Calculated properties

[DFT (LDA)] HfPbO4 (No. 65): atomic volume = 13 Å3/atom
[DFT-PBEsol] TlAuI2 (No. 12), -0.5% uniaxial strain along [001]: atomic volume = 39 Å3/atom
[DFT-PBEsol] TaCoPtZn (No. 119): atomic volume = 14 Å3/atom
[hybrid DFT (HSE06)] CaMg3Ge8 (No. 166): atomic volume = 22 Å3/atom
[DFT (r2SCAN)] LaSbO4 (No. 88): atomic volume = 14 Å3/atom
[hybrid DFT (HSE06)] WCu2 (I4/mmm): atomic volume = 13 Å3/atom
[Stillinger-Weber (force field)] CdHg4Zn3S8 (R3m): atomic volume = 23 Å3/atom
[HSE06+D3(BJ)] Sn2Se3 (No. 12): atomic volume = 25 Å3/atom
[DFT (r2SCAN)] Sr2Se3 (I41md), at 4 GPa: atomic volume = 26 Å3/atom
[MACE-MPA-0 (machine-learned potential)] RbZnSbI6 (No. 149): atomic volume = 48 Å3/atom
[PET-MAD-S 1.6+D3(BJ) (machine-learned potential)] BSCl (No. 11): atomic volume = 19 Å3/atom
[PET-MAD-S 1.6 (machine-learned potential)] SrZn2P2 (P-3m1), at 12 GPa: atomic volume = 18 Å3/atom
[rMS-RPBEl] MgGa2SeS2Te (No. 1): atomic volume = 27 Å3/atom
[WC] BeCaSSe (No. 156): atomic volume = 23 Å3/atom
[DFT (r2SCAN)] TiMo2VSi4 (No. 25): atomic volume = 14 Å3/atom
[DFT (r2SCAN)] Ga3AlP2As2 (No. 160), +3% biaxial strain in the (11-20) plane: atomic volume = 23 Å3/atom
[hybrid DFT (HSE06)] CaPb2SnTe4 (No. 10), +2.4% uniaxial strain along [001]: atomic volume = 34 Å3/atom
[TPSS] TiIr2In (No. 123): atomic volume = 16 Å3/atom
[DFT (r2SCAN)] LiBaAgVSe4 (No. 82): atomic volume = 26 Å3/atom
[TM] LaAuO2 (R-3m): atomic volume = 19 Å3/atom
[DFT (r2SCAN)] Al4BNAs4 (No. 160): atomic volume = 18 Å3/atom
[DFT-PBEsol] CsK2BiF6 (R3), at 6 GPa: atomic volume = 18 Å3/atom
[BEEF-vdW] Cu2GeSiAs4 (No. 121): atomic volume = 22 Å3/atom
[DFT-PBEsol] Ca2Au2Ag2Si3Ge (No. 5): atomic volume = 19 Å3/atom
[DFT (r2SCAN)] SrScAlTeSe3 (No. 39): atomic volume = 30 Å3/atom
[DFT (r2SCAN)] LiAgZnSiSe4 (No. 82): atomic volume = 23 Å3/atom
[HSEsol] BaZnGe (No. 194): atomic volume = 27 Å3/atom; vs measured: volume = 27.68 Å³/atom (diffraction)
[r2SCAN+D4] SrCu (No. 63): atomic volume = 28 Å3/atom
[r2SCAN+SOC] Cd4SnSe5 (No. 139): atomic volume = 24 Å3/atom
[r2SCAN+D3(BJ)-ATM] LiIrTe2 (No. 164): atomic volume = 21 Å3/atom
[r2SCAN+D3(BJ)] Bi4P2Se3 (No. 164): atomic volume = 27 Å3/atom
[DFT-PBEsol] BeTe (No. 216), +2.4% biaxial strain in the (110) plane: atomic volume = 23 Å3/atom